Simulation summary

| compound | symmetry | system | method | remark | calculated band gap [eV] | experimental value |
|---|---|---|---|---|---|---|
| RhTeCl | #12 | - | SCAN | - | 0.98 | band gap = 0.7 eV (295 K, transmission EELS excitation onset) |
| HgPbF6 | #147 | - | v2-sregTM | - | 0.00 | - |
| Pb2CdCl6 | #162 | - | RS-DDH | - | 4.88 | - |
| cubic perovskite BaBiO3 | - | at 3 GPa | PBEsol | - | 0.00 | - |
| famatinite-type Cu3AsSe4 | - | +1.5% biaxial strain in the (110) plane | HSE06 | - | 0.00 | unstrained Cu3AsSe4 (I-42m): band gap = 0.88 eV (298 K) |
| Mg3TeSe2 | #71 | - | HSE06 | - | 1.53 | - |
| InBiS | #12 | - | r2SCAN+D3(BJ) | - | 0.79 | - |
| CS14 | R-3m | - | HSE06+D3(BJ) | - | 3.41 | - |
| Sr3Ti2O7 | #139 | on the lattice of Sr3Ge2O7 | PBEsol | - | 2.00 | unstrained Sr3Ti2O7 (layered perovskite, I4/mmm): band gap = 3.2 eV |
| Si2SSe3 | #12 | C2/m order with 0% unlike pairs | HSE06+D3 | - | 3.14 | - |
| Mg2Cd3Se3Te2 | R3m | -4.5% biaxial strain in the (10-10) plane | r²SCAN | - | 0.62 | - |
| Sr2MnWO6 | #14 | +2.4% biaxial strain in the (100) plane, other dimensions held | r²SCAN | not the ground state | 1.23 | - |